DFT results

Task: estimate the DFT-PBEsol result for SiGe (P6_3/mmc).
Answer: ρ_calc 4.727 g/cm^3, mean NN distance 2.606 Å, lattice parameter a 3.723 Å, unit cell dimension c 5.895 Å and shortest distance between silicon and a neighbouring atom 2.606 Å

Task: estimate the PW91 result for SiGeO4 (Cmmm).
Answer: calculated energy gap 3.1 eV

Measurements on AgInO2 (R-3m) find a volume of 14.63 Å³/atom (diffraction).
Q: What does r2SCAN+D3(BJ) give for AgInO2 (P4/mmm)?
A: The average volume per atom is 14 Å³ per atom.

Experimentally, unstrained Na2Si2O5 (P21/c) has a volume of 13.64 Å³/atom (diffraction).
Q: What does DFT (LDA) give for Na2Si2O5 (P4/mmm) (biaxially strained by +0.5% in the (100) plane)?
A: The average volume per atom is 9 Å³ per atom.

In experiments on VPd3 (I4/mmm), the volume is 14.34 Å³/atom (diffraction).
Q: What does DFT-PBEsol give for D022 VPd3?
A: The average volume per atom is 14 Å³ per atom.

Q: What does GFN1-xTB (tight binding) give for Si3Ge5 (P-43m)?
A: The compression modulus is 74 GPa.

Q: What does PBE+D3(BJ) give for BiSb3Te6 (R3m) (biaxially strained by -3% in the (0001) plane)?
A: The (0001) out-of-plane strain is 3.228 %.

Q: What does SevenNet-0 (machine-learned potential) give for Mg2ZnO3 (I4/mmm) (under uniaxial strain of -0.8% in the [100] direction)?
A: The frequency of the lowest Γ-point optical mode (negative values denote imaginary frequencies) is 152.6 cm⁻¹.